compound & symmetry & functional & volume [Å³/atom] & expt. \\
\hline
ScMn$_6$Sn$_6$ & P6/mmm, No. 191 & r²SCAN & 18.7 & - \\
SrY$_8$Co$_4$ & I4/m, No. 87 & r²SCAN & 28.4 & - \\
NaIrIn$_5$ & P4/mmm, No. 123 & r²SCAN & 22.9 & - \\
ScHf$_2$C$_3$ & P$\bar{3}$m1, No. 164 & r²SCAN & 12.6 & - \\
Li$_2$Ti$_4$O$_9$ & P$\bar{3}$c1, No. 165 & r²SCAN+rVV10 & 9.9 & - \\
Ni$_3$(PO$_4$)(P$_2$O$_7$) & P2$_1$/c, No. 14 & r²SCAN+U & 11.5 & - \\
Hf$_3$NbN$_4$ & R$\bar{3}$m, No. 166 & r²SCAN & 11.4 & - \\
Pt$_2$CuAl & P4/mmm, No. 123 & r²SCAN & 13.8 & - \\
NiTi$_2$O$_5$ & C2/c, No. 15 & r²SCAN+U & 10.5 & - \\
alpha-LiAlH$_4$ & - & r²SCAN & 11.2 & volume = 11.47 Å³/atom (diffraction) \\
Fe$_{2}$HoB$_{2}$ & I4/mmm & r²SCAN+rVV10 & 11.4 & - \\
ZrNiAl & P$\bar{6}$2m, No. 189 & r²SCAN & 15.8 & - \\
La$_2$SnO$_5$ & Pnma, No. 62 & r²SCANh & 15.4 & - \\
Na$_3$AlP$_2$ & Ibam, No. 72 & HSE & 22.4 & volume = 22.63 Å³/atom (diffraction) \\
Ba2Hg3Tl3 & R3m & r²SCAN & 31.0 & - \\
Sc$_3$GeTe$_2$ & Fddd, No. 70 & r²SCAN & 24.1 & - \\